Simulation summary

DFT (r2SCAN) run on orthorhombic Si4ON4 in Pmm2, no. 25 finished: shear modulus = 91 GPa, Young's modulus = 236 GPa
r2SCAN+rVV10 run on trigonal Bi2Pb2Pt3La2 in P3m1, no. 156 finished: shear modulus = 24 GPa, Young's modulus = 65 GPa
DFT (r2SCAN) run on tetragonal Ga3Ni4Co2Ta3 in I4/mmm, no. 139 finished: shear modulus = 72 GPa, Young's modulus = 194 GPa
DFT (PBE) run on tetragonal Si7C in I-42m, no. 121 finished: shear modulus = 75 GPa, Young's modulus = 183 GPa
DFT (PBE) run on orthorhombic NaIO2F2 in Cmcm, no. 63 finished: shear modulus = 13 GPa, Young's modulus = 34 GPa
DFT (r2SCAN) run on cubic InTiNi2 in Fm-3m, no. 225 finished: shear modulus = 51.2 GPa, Young's modulus = 139 GPa
DFT (PBE) run on hexagonal Laves phase Os2Tm finished: shear modulus = 53.9 GPa, Young's modulus = 149 GPa
DFT (r2SCAN) run on MgRhCuIn in F-43m finished: shear modulus = 36 GPa, Young's modulus = 98 GPa
DFT (r2SCAN) run on KCaP in P63/mmc finished: shear modulus = 26 GPa, Young's modulus = 64 GPa
DFT (r2SCAN) run on cubic InLa3B in Pm-3m, no. 221 finished: shear modulus = 25 GPa, Young's modulus = 63 GPa
r2SCAN+U run on AlVF6 in R-3 finished: shear modulus = 49.9 GPa, Young's modulus = 103 GPa
DFT (r2SCAN) run on M-YTaO4 in C2/c finished: shear modulus = 77 GPa, Young's modulus = 199 GPa; vs experiment: YTaO4 (P2/c): Young's modulus 182 GPa (film, nanoindentation)
DFT (r2SCAN) run on Eu2Co3RuP4 in C222 finished: shear modulus = 55 GPa, Young's modulus = 137 GPa
DFT (r2SCAN) run on full-Heusler VMn2Si finished: shear modulus = 143.7 GPa, Young's modulus = 363 GPa
DFT (r2SCAN) run on monoclinic AuKS2 in C2/m, no. 12 finished: shear modulus = 8 GPa, Young's modulus = 23 GPa
DFT (r2SCAN) run on monoclinic BeNa2B2O5 in C2/c, no. 15 finished: shear modulus = 34 GPa, Young's modulus = 86 GPa